First-principles data

Calculations on SbInO3 (No. 62) with r2SCAN+D4 yield a mean electronic relative permittivity of 5.415 and a long-wavelength refractive index (mean over directions) of 2.327.
With HLE17, we obtain for Cd5Se3Te2 (No. 44) a calculated band gap of 1.24 eV. In experiments on CdSe0.6Te0.4 (hexagonal, P63mc), the band gap is 1.55 eV (film, optical absorption).
With HSE06+D3(BJ), we obtain for InSbSeTe2 (No. 12) a volume of 28.3 Å³/atom.
With r2SCAN+D3(BJ), we obtain for Rb2CaSnO4 (P2/m) an electron effective mass of 0.34 m_e.
With DFT-PBEsol, we obtain for RhCu (No. 221) a density of states within about 0.2 eV of the Fermi level of 1.415 states/eV per atom, a mean Fermi velocity of 3.145 10⁵ m/s, a spin polarisation near the Fermi level of -15.91 %, a shear modulus (Hill average) of 50.76 GPa, a Young's modulus (Hill average) of 141.4 GPa and an elastic constant C11 of 226.6 GPa.
Calculations on K4GaBr5 (No. 79) with DFT-r2SCAN yield a volume of 35.3 Å³/atom.
Calculations on Pd3RuSi8 (No. 221) with AM05 (remark: doubtful) yield a density of states within about 0.4 eV of the Fermi level of 0.227 states/eV per atom.
Calculations on CaZr2TeO8 (No. 65) ((001) biaxial strain, ε = -3%) with SevenNet-l3i5+D3(BJ) (machine-learned potential) (remark: without LO-TO splitting) yield a highest zone-center phonon of 837 cm-1.
With r2SCAN0, we obtain for BaMg2N2 (P-3m1) a calculated band gap of 2.87 eV.
Calculations on In3AlAs4 (No. 121) with DFT-PBEsol yield a bulk modulus of 60 GPa.
With optB88-vdW, we obtain for Hf2TiSnS4Se4 (No. 12) (remark: doubtful: it includes the strain energy of another functional's geometry) a formation energy of -1.18 eV/atom.
Calculations on AuMg2GaO4 (I-42m) (on the lattice of AgMg2GaO4) with DFT-HSE06 yield a calculated band gap of 1.25 eV.
Calculations on Ru (No. 166) with r2SCAN+SOC yield a density of states within about 0.2 eV of the Fermi level of 0.839 states/eV per atom.
Calculations on Li3VO4 (No. 121) with TASK yield a calculated smallest direct gap of 4.933 eV. When Li3VO4 (Pmn21) is measured, the optical gap is 3.87 eV (single crystal, UV-visible transmission edge).
With optB86b-vdW, we obtain for BaCu2AlS4 (No. 121) a density of states within about 0.2 eV of the Fermi level of 0.487 states/eV per atom.
Calculations on InGa4As5 (No. 82) (using the InGa4P5 cell parameters) with HISS+SOC yield a calculated band gap of 2.00 eV. In the lab, Ga0.8In0.2As (alloy, F-43m) shows a band gap of 1.13 eV (film, 300 K, direct, epitaxial single crystal on (100) GaAs, n = 1e17 to 1e18 cm-3, electroreflectance).